Calculated properties

According to PBEsol, the (0001) face of beta-Ge₃N₄ (6.2 Å film) has an ionization potential (IP) of 6.26 eV.
At the PBEsol+D3 level, the (112̄0) face of trigonal ordered In₀.₅Al₀.₅N (P3m1, No. 156) (4.9 Å film) shows an ionization potential (IP) of 5.11 eV.
According to PBEsol, the (010) face of monoclinic ordered Na₀.₅Li₀.₅AlO₂ (C2/m, No. 12) (5.7 Å film) has an ionization potential (IP) of 5.59 eV.
According to LDA, a two-dimensional crystal of rhombohedral SnSb₂Te₄ (R3̄m, No. 166) (2 layers) has an ionization potential (IP) of 4.98 eV.
At the PBE level, a (10-10) film of GaAs (about 10 Å thick) shows an ionization potential (IP) of 4.89 eV.
At the PBE level, the (112̄0) face of rhombohedral ordered In₀.₄Ga₀.₂Al₀.₄As (R3m, No. 160) (4.2 Å film) shows an ionization potential (IP) of 5.35 eV.
At the HSE06@PBE level, the (112̄0) face of rhombohedral B₂NP (R3m, No. 160) (8.6 Å film) shows an ionization potential (IP) of 5.17 eV.
At the r2SCAN+D3(BJ) level, the (11-20) surface of CuPt-ordered In2AsSb (R3m) (8.9 Å film) shows an ionization potential (IP) of 4.96 eV.
At the HSE06@PBE level, a sheet of BiSbTe3 (C2/m) (1 layer) shows an ionization potential (IP) of 5.36 eV.
At the PBE+D3(BJ) level, a two-dimensional crystal of 3R-MoS₂ (R3m, No. 160) (1 layer) shows an ionization potential (IP) of 5.92 eV. As measured, MoS2 (2H monolayer, P63/mmc) has an ionisation energy of 6.02 eV (monolayer, UPS).
At the revPBE level, the (112̄0) face of CuPt-ordered InP₀.₅As₀.₅ (4.2 Å film) shows an ionization potential (IP) of 5.11 eV.
According to HSE06@PBE, the (010) surface of Ga3AlP2As2 (Cm) (9.8 Å film) has an ionization potential (IP) of 5.62 eV.